Calculated properties

PBE0@PBE predicts that a thin film exposing the (001) face of SeSn (about 12 Å thick, with S for the outermost Se) has a computed smallest direct gap of 1.806 eV.
r²SCAN predicts that the (11-20) surface of LiCuS [P63/mmc] (9.7 Å film) has a computed smallest direct gap of 2.716 eV.
HSE06 gives the (111) surface of cuprite (Cu2O) (5.0 Å film) a computed smallest direct gap of 2.037 eV. Experimentally, bulk Cu2O (cuprite, Pn-3m) has a band gap of 2.0 eV.
LDA gives a sheet of Bi2Sb2S3Te3 [Cm] (1 layer) a computed smallest direct gap of 1.090 eV.
PBE gives a (110) film of GaSb (about 11 Å thick) a computed smallest direct gap of 0.630 eV.
HSE06@PBE predicts that HfZrO4 [P-421m] has a computed smallest direct gap of 5.701 eV.
HSE06@PBE gives InP (110) (10.4 Å film) a computed smallest direct gap of 1.825 eV. In the lab, bulk InP (cubic (-43m), F-43m) shows a band gap of 1.35 eV.
PBEsol+D3(BJ) predicts that the (11-20) surface of MgZnO2 [P3m1] (4.9 Å film) has a computed smallest direct gap of 2.360 eV. Measurements on MgZnO2 (alloy, P63mc) find a band gap of 4.5 eV (film).